rhombohedral Sc2Te3 in R-3m, No. 166 | PBE+D3(BJ) | atomic volume: 28 Å³ per atom [experimental value: Sc2Te3 (Fddd): volume 29.41 Å³/atom (298 K, diffraction)]